Calculated properties

compound & space group & system & functional & remark & result & experiment \\
\hline
Li3CuCl4 & R3m, no. 160 & - & hybrid DFT (HSE06) & - & ΔHf -1.62 eV/atom & - \\
W2MoS2Se2Te2 & P3m1, no. 156 & biaxially strained by -3% in the (0001) plane & HSE06+D3(BJ) & - & strong-absorption edge at α = 10 × 10⁴ cm⁻¹ 1.288 eV; R(589 nm) 36.54 %; RI at 589 nm 4.004; extinction coefficient κ (λ = 589 nm) 0.445; RI at 193 nm 2.085; extinction coefficient κ (λ = 193 nm) 2.372 & - \\
ZrSnSe2S2 & P-4 & +2.4% biaxial strain in the (110) plane & DFT (r2SCAN) & - & average volume per atom 32.2 Å3/atom & - \\
WC-type VC & - & - & hybrid DFT (HSE06) & - & magnetization M 0.45 μB/atom & - \\
Fe2As2N3Br3 & P1, no. 1 & - & MS0 & doubtful & conduction-band effective mass 0.50 m_e & - \\
CsCl-type YSb & Pm-3m, no. 221 & - & DFT (PBEsol) & - & average volume per atom 26.3 Å3/atom & YSb (Fm-3m): volume = 29.28 Å³/atom (diffraction) \\
Sr2CuInO3S & P4/nmm, no. 129 & - & hybrid DFT (HSE06) & - & lattice constant a 4.096 Å; c-axis length 15.57 Å; ρ_calc 5.512 g/cm³; mean nearest-neighbour distance 2.268 Å & a = 4.092 Å (powder XRD) \\
CO2 & P42/mnm, no. 136 & relaxed from P41212 & SCAN+rVV10 & - & average volume per atom 12.9 Å3/atom & CO2 (Pa-3): volume = 14.82 Å³/atom (150 K, diffraction) \\
Li3MgPt4Zn4 & Cm, no. 8 & - & DFT (PBEsol) & - & average volume per atom 13.7 Å3/atom & - \\
ZnAg7 & Fm-3m, no. 225 & - & GFN1-xTB (tight binding) & - & polycrystalline P-wave velocity 3.487 km s⁻¹; polycrystalline transverse sound velocity 1.224 km s⁻¹; θD^el 155.8 K & - \\
Fe6Co & R-3m & at 4.5 GPa & BEEF-vdW & - & magnetization M 2.27 μB/atom & - \\
Pt5AgSi & P4/mmm, no. 123 & - & DFT (PBEsol) & - & ΔHf -0.29 eV/atom & - \\
Na2AgCuTe2 & P-6m2 & - & DFT (PBEsol) & doubtful: the gap is so narrow that the bands may be inverted & conduction-band effective mass 0.05 m_e & - \\
fluorite-type PtSn2 & - & - & hybrid DFT (HSE06) & - & near-Fermi-level density of states (DOS, window half-width ≈ 0.2 eV) 0.271 states/eV per atom; average band velocity magnitude at EF 10.62 10⁵ m/s & - \\
Fe5CoPd4 & Cmmm, no. 65 & - & MACE-MPA-0 (machine-learned potential) & - & average volume per atom 13.5 Å3/atom & - \\
CrAl5 & P-62m, no. 189 & - & DFT (r2SCAN) & - & computed VBM–CBM gap 0.00 eV & - \\